monoclinic WNb2O8 (space group Cm) by r²SCAN (remark: doubtful: two programs disagree under PBEsol) → cell length c 3.964 Å
LiNbO2 (space group P63/mmc), -2% uniaxial strain along [11-20] by r²SCAN → cell length c 10.46 Å, mass density 5.819 g/cm³, average nearest-neighbor distance ⟨dNN⟩ 2.096 Å, minimum distance from Nb to its nearest neighbors 2.122 Å, distance from Nb to its farthest first-shell neighbor 2.145 Å, mean lateral strain ε_lat 0.394 % [experimental value: unstrained LiNbO2 (P63/mmc): a = 2.9, c = 10.46 Å (experimental value quoted from earlier work)]
Ru2IrNi2Al5 (space group P4mm), -1.5% uniaxial strain along [100] by r²SCAN → cell length c 14.44 Å, mass density 8.490 g/cm³, average nearest-neighbor distance ⟨dNN⟩ 2.519 Å, minimum distance from Al to its nearest neighbors 2.478 Å, distance from Al to its farthest first-shell neighbor 3.055 Å, mean lateral strain ε_lat 0.456 %
rhombohedral GeTiO3 (space group R-3) by r²SCAN (remark: doubtful) → cell length c 20.03 Å
KLiCu2Br4 (space group I222) by r²SCAN (remark: doubtful: two programs disagree under PBEsol) → cell length c 8.381 Å
tetragonal RhRuBa2Ge2 (space group P-4m2), -0.5% uniaxial deformation along [100] by GGA-PBEsol → cell length c 8.340 Å, mass density 6.771 g/cm³, average nearest-neighbor distance ⟨dNN⟩ 2.744 Å, minimum distance from Ru to its nearest neighbors 2.460 Å, distance from Ru to its farthest first-shell neighbor 2.467 Å, mean lateral strain ε_lat 0.280 %
trigonal BiZnCsF6 (space group P312), biaxially strained by -0.5% in the (10-10) plane by r²SCAN → cell length c 6.324 Å, mass density 4.612 g/cm³, average nearest-neighbor distance ⟨dNN⟩ 2.177 Å, minimum distance from Zn to its nearest neighbors 2.043 Å, distance from Zn to its farthest first-shell neighbor 2.046 Å, strain component in the direction normal to (10-10) 0.588 %
rhombohedral AgNi2Ir (space group R-3m) by r²SCAN (remark: doubtful) → cell length c 25.45 Å
orthorhombic MoV2O8 (space group Cmm2), biaxially strained by -2% in the (001) plane by r²SCAN (remark: doubtful: two programs disagree under PBEsol) → cell length c 4.359 Å, minimum distance from V to its nearest neighbors 1.575 Å, strain component in the direction normal to (001) 5.165 % [experimental value: MoV2O8 (Cmm2): a = 3.62, b = 19.4, c = 4.13 Å (diffraction, on the paper's own axes)]
GaTe (space group R-3m), +1.5% uniaxial strain along [11-20] by r²SCAN+D3(BJ) → cell length c 25.21 Å, mass density 5.339 g/cm³, average nearest-neighbor distance ⟨dNN⟩ 2.540 Å, minimum distance from Te to its nearest neighbors 2.664 Å, distance from Te to its farthest first-shell neighbor 2.678 Å, mean lateral strain ε_lat -0.364 % [experimental value: unstrained GaTe (monoclinic, C2/m): density = 5.44 g/cm³]
tetragonal CuCaO2 (space group P4/mmm), biaxially strained by +1% in the (100) plane by r²SCAN → cell length c 3.196 Å, mass density 4.776 g/cm³, average nearest-neighbor distance ⟨dNN⟩ 2.058 Å, minimum distance from Cu to its nearest neighbors 1.906 Å, distance from Cu to its farthest first-shell neighbor 1.936 Å, strain component in the direction normal to (100) -0.576 % [experimental value: unstrained CuCaO2 (tetragonal, P4/mmm): a = 3.85, c = 3.16 Å]
ZrO2 (space group P42/nmc), +1% uniaxial strain along [100] by r²SCAN → cell length c 5.221 Å, mass density 6.012 g/cm³, average nearest-neighbor distance ⟨dNN⟩ 2.077 Å, minimum distance from Zr to its nearest neighbors 2.072 Å, distance from Zr to its farthest first-shell neighbor 2.087 Å, mean lateral strain ε_lat -0.330 % [experimental value: unstrained ZrO2 (tetragonal, P42/nmc): a = 3.653, c = 5.293 Å (phase stable at 1170-2370 C), density = 6.1 g/cm³ (theoretical density)]
tetragonal Ga2CoNb (space group P4/mmm), -3% uniaxial deformation along [100] by r²SCAN → cell length c 6.765 Å, mass density 8.757 g/cm³, average nearest-neighbor distance ⟨dNN⟩ 2.546 Å, minimum distance from Nb to its nearest neighbors 2.807 Å, distance from Nb to its farthest first-shell neighbor 2.909 Å, mean lateral strain ε_lat 0.984 %
Li3CeBi2 (space group P-3m1), -0.75% biaxial strain in the (10-10) plane by GGA-PBEsol → cell length c 7.314 Å, mass density 7.039 g/cm³, average nearest-neighbor distance ⟨dNN⟩ 2.872 Å, minimum distance from Ce to its nearest neighbors 3.248 Å, distance from Ce to its farthest first-shell neighbor 3.730 Å, strain component in the direction normal to (10-10) 0.392 % [experimental value: unstrained Li3CeBi2 (P-3m1): a = 4.679, c = 7.478 Å (single crystal, single-crystal X-ray diffraction)]
trigonal WSSe (space group P3m1) by r²SCAN+D3(BJ) (remark: doubtful: two programs disagree under rVV10) → cell length c 25.49 Å
tetragonal NiPt4Co (space group P4/mmm), +1.5% uniaxial deformation along [100] by GGA-PBEsol → cell length c 11.12 Å, mass density 18.14 g/cm³, average nearest-neighbor distance ⟨dNN⟩ 2.598 Å, minimum distance from Co to its nearest neighbors 2.605 Å, distance from Co to its farthest first-shell neighbor 2.741 Å, mean lateral strain ε_lat -0.465 %
VMoO5 (space group P4/n) by r²SCAN+D3(BJ) (remark: doubtful: two programs disagree under rVV10) → cell length c 4.210 Å [experimental value: a = 6.608, c = 4.265 Å]
ilmenite nickel titanate, +4.5% uniaxial deformation along [1-100] by HSE (remark: not the ground state) → cell length c 13.65 Å, mass density 5.034 g/cm³, average nearest-neighbor distance ⟨dNN⟩ 1.896 Å, minimum distance from Ni to its nearest neighbors 2.032 Å, distance from Ni to its farthest first-shell neighbor 2.162 Å, mean lateral strain ε_lat -1.411 % [experimental value: unstrained NiTiO3 (E2_2, R-3): a = 5.05, c = 13.85 Å; unstrained NiTiO3 (hexagonal, R-3): density = 5 g/cm³ (298 K)]
C40 molybdenum disilicide, biaxially strained by +2.4% in the (10-10) plane by r²SCAN → cell length c 6.735 Å, mass density 6.098 g/cm³, average nearest-neighbor distance ⟨dNN⟩ 2.596 Å, minimum distance from Si to its nearest neighbors 2.588 Å, distance from Si to its farthest first-shell neighbor 2.712 Å, strain component in the direction normal to (10-10) -0.981 % [experimental value: unstrained MoSi2 (C40, hexagonal, P6222): density = 6.29 g/cm³ (X-ray); unstrained MoSi2 (hexagonal C40, P6222): a = 4.642, c = 6.529 Å (metastable phase)]
tetragonal Sn2Ag2Ba (space group I4/mmm), biaxially strained by +0.75% in the (100) plane by GGA-PBEsol → cell length c 11.46 Å, mass density 7.466 g/cm³, average nearest-neighbor distance ⟨dNN⟩ 2.958 Å, minimum distance from Sn to its nearest neighbors 2.777 Å, distance from Sn to its farthest first-shell neighbor 2.887 Å, strain component in the direction normal to (100) -0.494 % [experimental value: unstrained Sn2Ag2Ba (ThCr2Si2 type, I4/mmm): a = 4.81, c = 11.35 Å (X-ray diffraction), density = 7.47 g/cm³ (X-ray density, X-ray diffraction)]
rhombohedral GaBP2 (space group R3m), -1.5% uniaxial deformation along [1-100] by r²SCAN+D3(BJ) → cell length c 17.58 Å, mass density 3.828 g/cm³, average nearest-neighbor distance ⟨dNN⟩ 2.058 Å, minimum distance from P to its nearest neighbors 1.955 Å, distance from P to its farthest first-shell neighbor 2.325 Å, mean lateral strain ε_lat 0.260 %
trigonal Bi2SrO6 (space group P-31m), biaxially strained by +1.5% in the (10-10) plane by HSE → cell length c 5.473 Å, mass density 6.839 g/cm³, average nearest-neighbor distance ⟨dNN⟩ 2.148 Å, minimum distance from Sr to its nearest neighbors 2.588 Å, distance from Sr to its farthest first-shell neighbor 2.624 Å, strain component in the direction normal to (10-10) -1.116 % [experimental value: unstrained Bi2SrO6 (P-31m): a = 5.541, c = 5.34 Å (diffraction)]
tetragonal GaCu2BTe4 (space group I-4), -0.5% uniaxial deformation along [100] by r²SCAN → cell length c 11.46 Å, mass density 6.112 g/cm³, average nearest-neighbor distance ⟨dNN⟩ 2.414 Å, minimum distance from Ga to its nearest neighbors 2.629 Å, distance from Ga to its farthest first-shell neighbor 2.630 Å, mean lateral strain ε_lat 0.164 %
tetragonal In2NaRbSi2 (space group P4mm) by r²SCAN (remark: doubtful) → cell length c 8.460 Å
tetragonal WNbVC3 (space group I4mm), +1% uniaxial deformation along [100] by r²SCAN → cell length c 13.04 Å, mass density 9.727 g/cm³, average nearest-neighbor distance ⟨dNN⟩ 2.098 Å, minimum distance from Nb to its nearest neighbors 2.103 Å, distance from Nb to its farthest first-shell neighbor 2.306 Å, mean lateral strain ε_lat -0.271 %
monoclinic Ca2O2Cl3 (space group C2/m), -3% uniaxial deformation along [100] by r²SCAN (remark: doubtful: two programs disagree under PBEsol) → cell length c 6.189 Å, minimum distance from O to its nearest neighbors 1.343 Å, distance from O to its farthest first-shell neighbor 1.343 Å
tetragonal WTaGeSi3 (space group P4mm), biaxially strained by +1.6% in the (100) plane by r²SCAN → cell length c 8.195 Å, mass density 9.862 g/cm³, average nearest-neighbor distance ⟨dNN⟩ 2.662 Å, minimum distance from Ta to its nearest neighbors 2.675 Å, distance from Ta to its farthest first-shell neighbor 2.786 Å, strain component in the direction normal to (100) -1.125 %
hexagonal boron nitride (space group P-6m2), -1.5% uniaxial deformation along [1-100] by r²SCAN+rVV10 (remark: doubtful) → cell length c 6.504 Å [experimental value: unstrained BN (α-BN, graphite type, P-6m2): a = 2.504, c = 6.674 Å]
hexagonal HgSrSi (space group P6_3/mmc), +1.6% uniaxial deformation along [0001] by r²SCAN → cell length c 9.139 Å, mass density 6.614 g/cm³, average nearest-neighbor distance ⟨dNN⟩ 2.874 Å
rhombohedral In5As4Sb (space group R3m), -0.75% uniaxial deformation along [11-20] by r²SCAN → cell length c 53.80 Å, mass density 5.560 g/cm³, average nearest-neighbor distance ⟨dNN⟩ 2.659 Å, minimum distance from In to its nearest neighbors 2.634 Å, distance from In to its farthest first-shell neighbor 2.831 Å, mean lateral strain ε_lat 0.226 %
rhombohedral GaHgSSe (space group R3m) by r²SCAN+D3(BJ) (remark: doubtful: two programs disagree under rVV10) → cell length c 47.38 Å
tetragonal Hg4SeTe3 (space group P-4m2) by r²SCAN (remark: doubtful: two programs disagree under PBEsol) → cell length c 12.90 Å